r2SCAN+SOC gives Lu2AsTe (R-3m) an energy of formation of -1.57 eV/atom.

r²SCAN predicts that Ca2Sn3O8 (C2/m) (+2% uniaxial strain along [010]) has a volume of 14.0 Å³/atom.

GFN1-xTB (tight binding) gives hexagonal-diamond Ge (P63/mmc) (remark: without LO-TO splitting) a top optical phonon of 232 cm-1. When it is measured, the highest zone-centre phonon is 299 cm⁻¹ (4-layer polytype, powder, Raman).

GGA-PBEsol predicts that BeAg2TiS4 (I-42m) (-1% uniaxial strain along [100]) has an energy relative to the unstrained cell of 0.209 meV/atom and a uniaxial stress, positive in tension of -0.340 GPa.